When AgCu2PTe4 (space group I-42m) is calculated with r2SCAN+rVV10, the shear modulus of elasticity is 21 GPa and the E-modulus is 57 GPa.

When InAsTe3 (space group P2_1/c) is calculated with r²SCAN, the theoretical density is 5.24 g cm⁻³, the energy relative to competing phases is 128 meV/atom and the cohesive energy (E_coh) is 2.51 eV atom⁻¹.

We ran r²SCAN on a (1 0 0)-oriented surface of Ca8Mg8(AsO4)7(SeO4)F8 (space group C2) and found that its specific surface energy is 1.08 J m-2.

When YMoON (space group Pnma) (no spin) is calculated with r²SCAN, the volume per atom is 12.1 Å^3/atom.

When intermetallic La4Ni3Rh (space group Pmm2) is calculated with MS2, the net magnetic moment μ is 0.00 Bohr magnetons per atom.

When the (01-12) surface of Sr3Al2O6 (space group R3c) is calculated with r²SCAN, the specific surface energy is 1.21 J m-2.

When Cu16Mg7MnSn8Te32 (space group I-42m) is calculated with HSE, the calculated E_gap is 0.86 eV.

When the ruthenium silicide RuSi2 (space group Cmce) is calculated with r2SCAN+rVV10, the K_0 is 205 GPa.

We ran GGA-PBEsol on a (10-11)-oriented surface of niobium cobalt germanide Nb2Co3Ge (space group P6_3/mmc) (no spin) and found that its specific surface energy is 2.70 J m-2.

We ran GGA-PBEsol on intermetallic Ta2Ni3Rh3 (space group Pmmm) and found that its shear modulus of elasticity is 130 GPa and its E-modulus is 336 GPa.

We ran r2SCANh on Zn8Al15BO32 (space group R-3m) and found that its calculated E_gap is 5.72 eV.

When the (110) surface of La4Zn2O (space group Fd-3m) is calculated with r2SCAN+rVV10, the specific surface energy is 1.13 J m-2.

When AlGeTe (space group R-3m) is calculated with r2SCAN+D4, the K_0 is 30 GPa.

We ran r2SCANh on the barium manganese vanadium oxide Ba16Mn7VO32 (space group Cm) and found that its theoretical density is 6.33 g cm⁻³ and its energy relative to competing phases is 32 meV/atom.

We ran r2SCAN+rVV10 on HfTi4N4 (space group Cm) and found that its volume per atom is 10.9 Å^3/atom.

When CeB2C2 (space group P4/mbm) is calculated with GGA-PBEsol, the volume per atom is 10.5 Å^3/atom. Experiment gives it a volume of 11.19 Å³/atom (diffraction).